Ta2Nb2TeSe7, sheet | DFT-PBE | density of states within about 0.2 eV of the Fermi level 0.639 states/eV per atom
KBa2Ni3O6 [Fmmm] | PBE+U | volume 15.2 Å³ per atom
Ga3N2As [I-4m2] | SevenNet-l3i5 (machine-learned potential) (remark: doubtful: it relaxed to a cell whose proportions differ from the given one's by over 8%) | energy of formation -0.17 eV per atom
GeSi4 [R-3m] | DFT-PBEsol | lattice constant a 3.874 Å | lattice constant c 47.38 Å | density 2.993 g/cm³ | mean distance to the nearest neighbour 2.359 Å | shortest distance from Ge to its first shell of neighbours 2.381 Å | longest distance from Ge to its first shell of neighbours 2.402 Å
PdNiSi2 [Pmm2], under uniaxial strain of -2.25% in the [001] direction | DFT-PBEsol | volume 12.6 Å³ per atom
hexagonal Na3Sb [P63/mmc], -0.75% biaxial strain in the (0001) plane | PBE+D3(BJ) | energy relative to the unstrained cell 0.643 meV/atom | mean in-plane stress, positive in tension -0.501 GPa
Rb2SrPbBr6 [P2_1/c], [100] axis strained by -3.6%, remaining dimensions unchanged | DFT (LDA) | hole mass (harmonic mean over directions) 0.491 m_e
CoCu2Al [Cmmm] | DFT (LDA) | theoretical band gap 0.00 eV
Ni3Fe [R-3m], +1.5% biaxial strain in the (0001) plane | DFT-PBEsol | density of states within about 0.2 eV of the Fermi level 1.229 states/eV per atom | mean Fermi velocity 2.616 10⁵ m/s | spin polarisation near the Fermi level -69.38 % | largest spin moment on one atom 2.462 μB | energy relative to the unstrained cell 6.298 meV/atom | mean in-plane stress, positive in tension 6.162 GPa [expt.: unstrained Ni3Fe (Cu3Au type (L1_2), Pm-3m): ordered moment 2.97 μB (for Fe, 298 K, neutron diffraction and magnetization)]
alpha-silicon nitride, under uniaxial strain of +0.8% in the [11-20] direction | DFT-PBE | volume 10.8 Å³ per atom [expt.: unstrained Si3N4 (P31c): volume 10.49 Å³/atom (diffraction)]
Sc2InAlN4 [R3m], R3m order with 20% unlike pairs | DFT-PBE | volume 11.2 Å³ per atom
Al3PAs2 [I-4m2], under uniaxial strain of +2.4% in the [001] direction | DFT (LDA) | theoretical smallest direct gap 1.729 eV